{"formula": "LaCoC2", "sg": "Amm2", "case": "Rh substituting for Co, 1 in 8", "xc": "DFT (PBEsol)", "N(E) within ~0.4 eV of EF [states/eV per atom]": 0.438}
{"formula": "Hf4ZrS8Te2", "sg": "C2/m", "case": "sheet, 1 layer", "xc": "HSE06+D3", "E_vac − E_VBM [eV]": 5.5}
{"formula": "tetragonal Ru2LaP2", "sg": "I4/mmm", "case": "(101) facet, 11.3 Å slab", "xc": "DFT-LDA", "N(E) within ~0.2 eV of EF [states/eV per atom]": 0.717}
{"formula": "tetragonal SnCd2Se4", "sg": "I-4", "xc": "DFT (PBEsol)", "harmonic mean of the directional hole effective masses [m₀]": 0.197}
{"formula": "MnFeS3", "sg": "P21/m", "case": "(010) surface, 6.5 Å film", "xc": "HSE06 hybrid DFT", "calculated E_gap [eV]": 0.0}
{"formula": "SrZn11", "sg": "I41/amd", "case": "Au substituting for Zn (site 1 of 3), 1 in 22", "xc": "HSE06 hybrid DFT", "N(E) within ~0.4 eV of EF [states/eV per atom]": 0.186}
{"formula": "MnS2O6F2", "sg": "P-3", "case": "sheet, 3 layers", "xc": "r2SCAN+D3(BJ)", "max. atomic spin moment ms [Bohr magnetons]": 4.445}
{"formula": "Pt4Pd4Bi", "sg": "I4/mmm", "case": "neutral H interstitial, 27-atom cell", "xc": "HSE06 hybrid DFT", "N(E) within ~0.4 eV of EF [states/eV per atom]": 0.641}
{"formula": "Zn2ZrGe2", "sg": "Cmcm", "case": "(001) surface, 7.6 Å film", "xc": "HSE06 hybrid DFT", "vacuum work function [eV]": 4.6}
{"formula": "monoclinic Ga2Si2O7", "sg": "C2/m", "case": "(110) facet, 4.8 Å slab", "xc": "HISS", "electron affinity [eV]": 3.8}
{"formula": "rhombohedral ZnHg2MgTe4", "sg": "R3m", "case": "neutral Hg on the Zn site, supercell size: 32 atoms", "xc": "HSE06 hybrid DFT", "calculated largest gap near EF [eV]": 0.689, "calculated occupied-unoccupied gap [eV]": 0.689}
{"formula": "monoclinic Ag3SiF7", "sg": "Cm", "case": "Au atom occupying an Ag lattice site (3-fold site), 1 of 9 replaced", "xc": "DFT-LDA", "remark": "doubtful: it includes the strain energy of another functional's geometry", "energy of substitution [eV]": 1.3}
{"formula": "monoclinic Ni3La2Si2", "sg": "C2/m", "case": "(110) facet, 10.4 Å slab", "xc": "DFT (PBEsol)", "γ_surf [J/m^2]": 1.5}
{"formula": "tetragonal Zr2AsN", "sg": "P4/mmm", "case": "(110) facet, 7.6 Å slab", "xc": "DFT (PBEsol)", "vacuum work function [eV]": 3.6}
{"formula": "tetragonal WTi2Ge2", "sg": "P4/mbm", "case": "neutral Ti vacancy, 30-site supercell, all Δμ = 0 relative to the elemental phases", "xc": "PET-MAD-S 1.6 (machine-learned potential)", "defect formation energy [eV]": 2.5}
{"formula": "monoclinic Sn2GeSi", "sg": "P21/m", "case": "(010) facet, 6.4 Å thick hydrogen-passivated film", "xc": "r2SCAN meta-GGA", "calculated minimum vertical band gap [eV]": 1.655}
{"formula": "orthorhombic Sn2CdS3", "sg": "Imm2", "case": "neutral S vacancy (4-fold site), 30-site supercell, all Δμ = 0 relative to the elemental phases", "xc": "r2SCAN+rVV10", "defect formation energy [eV]": 2.6}
{"formula": "orthorhombic Al4Cu3AgTi4", "sg": "Amm2", "case": "neutral Cu vacancy (site 2 of 2), supercell size: 36 atoms", "xc": "r2SCAN+D3(BJ)", "N(E) within ~0.4 eV of EF [states/eV per atom]": 0.529, "spin polarisation of the electronic states near the Fermi level [%]": -2.18, "net spin magnetic moment per cell [Bohr magnetons]": 15.57, "max. atomic spin moment ms [Bohr magnetons]": 1.204}
{"formula": "full-Heusler Fe2MnSi", "xc": "DFT-LDA", "N(E) within ~0.4 eV of EF [states/eV per atom]": 0.906, "spin polarisation of the electronic states near the Fermi level [%]": 77.51, "max. atomic spin moment ms [Bohr magnetons]": 2.361}
{"formula": "monoclinic SnW4S10", "sg": "Cm", "case": "2D sheet, 1 ML", "xc": "GAM", "remark": "doubtful: it includes the strain energy of another functional's geometry", "E_f [eV atom⁻¹]": -0.2}
{"formula": "La3MnGaSe7", "sg": "P63", "case": "neutral Se vacancy (site 2 of 3), 24-atom cell", "xc": "r2SCAN meta-GGA", "remark": "not the ground state", "net spin magnetic moment per cell [Bohr magnetons]": 10, "max. atomic spin moment ms [Bohr magnetons]": 4.350}
{"formula": "tetragonal VLaO4", "xc": "MACE-MPA-0 (machine-learned potential)", "bulk modulus [GPa]": 107, "measured": "VLaO4 (I41/amd): bulk modulus 93 GPa (nanostructure, high-pressure XRD)"}
{"formula": "rhombohedral Sb4Te3", "sg": "R-3m", "case": "Ir atom occupying a Sb lattice site (3-fold site), 1 of 16 replaced", "xc": "r2SCAN meta-GGA", "energy of substitution [eV]": 0.9}
{"formula": "rhombohedral TaAg3SSe3", "sg": "R3m", "xc": "AM05", "remark": "doubtful: it includes the strain energy of another functional's geometry", "E_f [eV atom⁻¹]": -0.4}